First-principles data

Compound  Symmetry  Case  Functional  Remark  Result  lab value
NaIO2F2  Cmcm  +2.4% (010) biaxial strain  PET-MAD-S 1.6 (machine-learned potential)  -  volume per atom 16.1 Å³/atom  unstrained NaIO2F2 (Cmcm): volume = 15.43 Å³/atom (293 K, diffraction)
ScPb2TaO6  Pmm2  [001] axis strained uniaxially by +2%  DFT (LDA)  -  calculated Eg 2.43 eV  -
SnZnO2  P4mm  -  mBJ  -  CBM effective mass 0.57 m_e  -
Ga2Al2GeO8  C2/m  -  DFT-PBEsol  -  enthalpy of formation -2.31 eV per atom  -
In3GaTe4  -  sheet  DFT-PBEsol  doubtful  valence band maximum below the vacuum level 5.48 eV  -
YAlN2  P-6m2  -  DFT-PBE  -  volume per atom 14.2 Å³/atom  -
LaAlY2O6  P3m1  -  SevenNet-l3i5 (machine-learned potential)  -  enthalpy of formation -3.08 eV per atom  -
Ga3Li  Pm-3m  -  DFT-PBE  -  lowest zone-centre optic mode frequency (negative when imaginary) 90.24 cm^-1  -
Al5P2As2Sb  I-4m2  -  DFT-PBEsol  without LO-TO splitting  highest phonon wavenumber at q = 0 (without LO–TO splitting) 427 cm^-1  -
TaWIr2  P4/mmm  -  MACE-MPA-0 (machine-learned potential)  -  enthalpy of formation -0.43 eV per atom  -
PdIr3GeSi  Pmma  under 3 GPa  DFT-PBE  -  mean density of states in a window of roughly ±0.4 eV centred on EF 0.555 states/eV per atom  -
MnCdTe2  R3m  -  DFT-PBEsol  not the ground state  lattice parameter along the a axis 4.522 angstrom; c-axis lattice parameter 21.86 angstrom; density 5.438 g/cm^3; mean NN distance 2.723 angstrom; min. Te–1NN distance 2.682 angstrom; distance from Te to its farthest first-shell neighbor 2.810 angstrom  -
GeSi3  R3m  -1.5% biaxial strain in the (0001) plane  r2SCAN+rVV10  -  calculated Eg 0.54 eV  -
H2InCrO4  Pm  -  AM05  -  highest spin moment of any atom 2.418 μ_B  -
calcite-type scandium borate  -  -  DFT-PBE  -  volume per atom 10.2 Å³/atom  volume = 9.93 Å³/atom (diffraction)
NbMoN2  P63/mmc  [0001] axis strained uniaxially by +1.6%  MACE-MPA-0 (machine-learned potential)  -  volume per atom 10.5 Å³/atom  -